Computed values

Compound  Symmetry  Case  Method  Remark  Result  measured
tetragonal HfNbPd(100) surface  P4/nmm  8.5 Å film  r2SCAN+D3(BJ)-ATM+SOC  -  density of states N(E) averaged over approximately EF ± 0.2 eV 0.776 states/eV per atom  -
trigonal K3ScTa2O9  P-3m1  neutral missing O atom (next to 2 Ta), 30-atom cell, from the pure elements  GGA-PBEsol  -  E_f -0.11 eV  -
ZrTi2SnSe8  -  neutral missing Se atom (next to 1 Sn and 2 Ti) in a sheet, 24-atom cell  LAK  doubtful  CBM depth below vacuum 5.22 eV  -
monoclinic IrSn4  C2/m  neutral H in an interstitial position, 30-atom cell, Ir-rich  PET-MAD-S 1.6 (machine-learned potential)  -  E_f 0.55 eV  -
rhombohedral LiLuC2O6  R-3  Lu-site Ti, 1 in 4  MVS  doubtful: the run may have ended in a false, metastable or unconverged electronic or spin state  theoretical max. energy gap near EF 3.362 eV; theoretical energy separation between the highest filled and lowest empty states 0.000 eV  -
orthorhombic Ta3Mo(100) surface  Pmma  9.2 Å film  SCAN+rVV10  -  density of states N(E) averaged over approximately EF ± 0.2 eV 1.036 states/eV per atom  -
monoclinic IrSnSe4  C2/m  Se-site S (next to 1 Ir and 2 Sn), 1 in 24  optB88-vdW  doubtful: it includes the strain energy of another functional's geometry  energy of substitution -0.32 eV  -
orthorhombic Li4AgCu  Amm2  -  HSE  -  ΔEf -0.07 eV per atom  -
Cs2Mn3Se4  Ibam  Fe substituting for Mn (site 1 of 2), 1 in 12  r2SCAN+rVV10  not the ground state; doubtful: it includes the strain energy of another functional's geometry  energy of substitution 1.37 eV  -
Ga3Al5As7Sb  Cm  Si substituting for Ga (site 2 of 3), 1 in 6  HSE  doubtful  energy of substitution 1.84 eV  -
V7Pt  Im-3m  Fe substituting for Pt, 1 in 4  GGA-PBEsol  doubtful: the average over energy may be far from the value at the Fermi level itself, and can even change the other way  density of states N(E) averaged over approximately EF ± 0.4 eV 1.143 states/eV per atom  -
Fr2Zn2Te3  C2/m  (010) surface, 6.7 Å film  r2SCAN+D3(BJ)  doubtful: the cell's symmetry or starting geometry may have kept it from a lower structure  surface energy 0.25 J m⁻²  -
orthorhombic Mo2SSe3  Pmn21  -  HSE  doubtful: it includes the strain energy of another functional's geometry  ΔEf -0.79 eV per atom  -
EuSnF7  P21  -  GGA-PBEsol  -  ΔEf -3.02 eV per atom  -
trigonal ZrOsAs  P31m  As-site P (next to 6 Os and 3 Zr), 1 in 9  GGA-PBEsol  -  density of states N(E) averaged over approximately EF ± 0.4 eV 0.489 states/eV per atom  -
trigonal TlHgInCl6  P312  -  r²SCAN  -  ΔEf -1.13 eV per atom  -
tetragonal TaMnPt2(100) surface  I4/mmm  7.7 Å film  HSE03  -  theoretical electronic band gap 0.00 eV  -
HfVBr6  P-31m  neutral Hf interstitial, 24-atom cell  r²SCAN  -  M_tot per cell 9.003 Bohr magnetons; maximum spin magnetic moment on a single atom 2.484 Bohr magnetons  -
rhombohedral TaW2Mo2  R-3m  W-site Ti, 1 in 14  PET-OMAD-S (machine-learned potential)  -  energy of substitution -0.27 eV  -
orthorhombic gallium monosulfide(010) surface  Pnnm  9.3 Å film  HSE  doubtful  work function 4.80 eV  GaS (P63/mmc): work function 5.8 eV (ultraviolet photoemission in ultrahigh vacuum)
tetragonal La5Zn4Al(110) surface  P4/mmm  10.4 Å film  r²SCAN  -  average nearest-neighbor distance 3.154 Å; extent of the slab's atomic coordinates along the surface normal 8.136 Å; shortest interatomic distance 3.047 Å  -
cubic CoPd7  Fm-3m  -  HSE  -  density of states N(E) averaged over approximately EF ± 0.4 eV 0.484 states/eV per atom; near-EF spin polarization -64.07 %; maximum spin magnetic moment on a single atom 2.598 Bohr magnetons  -
tetragonal CaFe2SiP  I4mm  neutral missing Ca atom, 25-atom cell, from the pure elements  HSE  doubtful: it includes the strain energy of another functional's geometry  E_f -4.57 eV  -
tetragonal Hf2CoNi3Si4  P-4m2  Si-site Bi (next to 2 Co, 2 Ni and 1 Si), 12.5% Bi  GGA-PBEsol  -  density of states N(E) averaged over approximately EF ± 0.4 eV 0.573 states/eV per atom; near-EF spin polarization -1.79 %; M_tot per cell 1.556 Bohr magnetons; maximum spin magnetic moment on a single atom 0.548 Bohr magnetons  -